First-principles data

Q: What does GGA-PBEsol give for n = 2 Ruddlesden–Popper Sr3Ti2O7 (remark: doubtful)?
A: The m_e* is 0.58 mₑ.

Task: estimate the MACE-MPA-0 (machine-learned potential) result for ordered Ti0.75Zr0.25C in Cmmm, no. 65.
Answer: heat of formation -0.8 eV atom⁻¹

Task: estimate the DFT-LDA result for WMo2S2Se4 in Cm, no. 8 (remark: doubtful: it includes the strain energy of another functional's geometry).
Answer: heat of formation -0.8 eV atom⁻¹

Task: estimate the MS2 result for PbHgSe2 in P4/mmm, no. 123.
Answer: DOS within ~0.2 eV of E_F 0.254 states/eV per atom and mean carrier speed at the Fermi energy 6.376 10⁵ m/s

Q: What does GGA-PBEsol give for Al3B3Sb4As2 in P3m1, no. 156?
A: The computed energy band gap is 0.0 eV.

Task: estimate the SCAN+rVV10 result for Cr6SnSi in P-3 (remark: doubtful: it includes the strain energy of another functional's geometry).
Answer: heat of formation 0.2 eV atom⁻¹

Task: estimate the r²SCAN result for wurtzite indium arsenide in P6_3mc, no. 186.
Answer: cell volume per atom 29 Å3/atom
Experimentally, InAs (F-43m) has a volume of 27.79 Å³/atom (diffraction).

Task: estimate the WC result for tetra-auricupride (AuCu) (+1.6% uniaxial deformation along [110]).
Answer: computed energy band gap 0.0 eV

Task: estimate the r²SCAN result for CoPd7Pt in Imm2, no. 44 (↑↓↑↓ spin stacking of (110) planes).
Answer: DOS within ~0.4 eV of E_F 1.388 states/eV per atom and largest atomic spin magnetic moment 2.409 μ_B

Task: estimate the r²SCAN+D3(BJ) result for Kr (krypton) in P6_3/mmc, no. 194 (under 0.5 GPa).
Answer: computed energy band gap 8.1 eV
Measurements on Kr (solid, Fm-3m) at ambient pressure find a band gap of 11.61 eV.

Q: What does r²SCAN give for CsTlTaCl6 in P3m1, no. 156 (+1.5% (0001) biaxial strain)?
A: The computed energy band gap is 0.0 eV.

Task: estimate the PET-OMat-S+D3(BJ) (machine-learned potential) result for C14H12O8S4 in P-1, no. 2 (-1% (001) biaxial strain).
Answer: cell volume per atom 11 Å3/atom
Experimentally, unstrained C14H12O8S4 (P-1) has a volume of 11.43 Å³/atom (100 K, diffraction).